Calculations on hexagonal hafnium nitride (space group P6₃/mmc) with CHGNet 0.3.0 (machine-learned potential) yield a volume per atom of 12 Å³ per atom. As measured, HfN (Fm-3m) has a volume of 11.53 Å³/atom (diffraction).
Calculations on a thin (010)-oriented layer of Tl₂Se₅ (approximately 12 Å thick, with Te on the outermost Se sites) with DFT-HSE06 yield a calculated lowest direct band-gap energy E_dir of 0.883 eV.
With DFT-r2SCAN, we obtain for Sb at the P position in trigonal Ti₄CP₂N (space group P-3m1) (substitution level 1/8) a N(E) within ~0.4 eV of E_F of 0.418 states/eV per atom.
Calculations on vanadium at the Si position in cubic Sn₆SiO₈ (space group F-43m) (substitution level 1/4) with DFT-r2SCAN yield an a-axis lattice constant of 10.41 Å and a relative change in volume per atom of 1.627 %.
Calculations on the (100) facet of tetragonal MnFe₂Ni (space group I4/mmm) (5.2 Å thin film) with DFT-r2SCAN (remark: doubtful) yield an E_vac − E_F of 4.5 eV.
With PBEsol+D3+SOC, we obtain for a sheet of In2Ga2S3Se (space group Cm) (1 layer) (remark: doubtful) a CBM depth below vacuum of 4.4 eV.
Calculations on a (001) film of ScAlN2 (about 8 Å thick ({100} on the underlying cubic axes), with Y for the outermost Sc) with DFT-PBEsol yield a CBM depth below vacuum of 1.1 eV.
With HISS+SOC, we obtain for the (010) facet of monoclinic W₂Ga₂Al₇ (space group C2/m) (12.2 Å thin film) a N(E) within ~0.2 eV of E_F of 0.387 states/eV per atom.
Calculations on the (11-20) facet of trigonal Cd₃S₂Te (space group P3m1) (8.5 Å thin film) with vdW-DF-cx yield a calculated lowest direct band-gap energy E_dir of 1.534 eV.
Calculations on the (100) facet of tetragonal SrPdZnGa₂ (space group I-4m2) (6.6 Å thin film) with DFT-HSE06 yield an E_vac − E_F of 3.5 eV.
With PET-MAD-S 1.6+D3(BJ) (machine-learned potential), we obtain for rhombohedral tribarium tungstate (space group R-3) a single-crystal elastic constant C44 of 20.20 GPa, a highest Γ-point phonon frequency of the simulation cell of 789.3 cm⁻¹, a ν_VRH of 0.376, a polycrystalline P-wave velocity of 4.507 km s⁻¹, an aggregate shear-wave velocity V_S of 2.009 km s⁻¹ and a θ_D from the mean sound velocity of 256.4 K.
Calculations on a two-dimensional structure of rhombohedral vanadium(III) chloride (space group R-3) (2L) with DFT-r2SCAN yield a valence band maximum below the vacuum level of 6.5 eV.
With PBEsol+DMFT, we obtain for tetragonal strontium cobalt tungstate (remark: not the ground state) a calculated bandgap energy of 2.0 eV.
Calculations on tetragonal Lu₃ScNi₂Ga₂ (space group I4mm) with DFT-PBEsol yield an enthalpy of formation of -0.5 eV per atom.
Calculations on In substituting for Hf in HfSnS4 (space group Imma) (1 in 4) with DFT-PBEsol yield a calculated largest gap near E_F of 0.405 eV and a calculated electronic gap between occupied and empty levels of 0.000 eV.
Calculations on the (11-20) facet of hexagonal Mg₂RuSn (space group P6₃/mmc) (9.1 Å thin film) with MS-B86bl (remark: doubtful: it includes the strain energy of another functional's geometry) yield a surface energy of 1.1 J/m2.
With r2SCAN+D3(BJ), we obtain for As at the S position (site 3 of 3) in trigonal TiPtS₃Te (space group P3m1) (doped with 8.33% arsenic) an a-axis lattice constant of 3.559 Å, a c of 11.46 Å, an average distance from the dopant site to its 3 nearest neighbors of 2.481 Å and a relative change in volume per atom of -0.170 %.
Calculations on orthorhombic Cu₂HgGeTe₂S₂ (space group Pmn2₁) with WC yield a calculated bandgap energy of 0.0 eV.
With HISS, we obtain for a neutral Ga interstitial in Zr4FeGa (space group P4/mcc) (24-atom cell) a N(E) within ~0.4 eV of E_F of 0.703 states/eV per atom.
Calculations on rhombohedral Sc₂GaAlO₆ (space group R-3) with DFT-PBEsol yield a bulk modulus of 163 GPa.
With DFT-r2SCAN, we obtain for Mo substituting for V in D022 VPd3 (space group I4/mmm) (1 in 8) an a-axis lattice constant of 3.853 Å, a c of 7.827 Å, an average distance from the dopant site to its 12 nearest neighbors of 2.736 Å and a relative change in volume per atom of 0.622 %.
Calculations on tetragonal AuAg₂In (space group I4/mmm) with DFT-r2SCAN yield an a-axis lattice constant of 4.110 Å and a c of 8.683 Å.
Calculations on the neutral Cu vacancy in triclinic CuIn₂Se₃Cl (space group P1) (35-atom simulation cell, with respect to the elemental phases) with DFT (LDA) (remark: doubtful: it includes the strain energy of another functional's geometry) yield a defect formation enthalpy ΔH_f of 1.1 eV.
Calculations on K at the Hf position in 1T-hafnium ditelluride (space group P-3m1) (substitution level 1/9) with mBEEF yield a N(E) within ~0.4 eV of E_F of 0.351 states/eV per atom.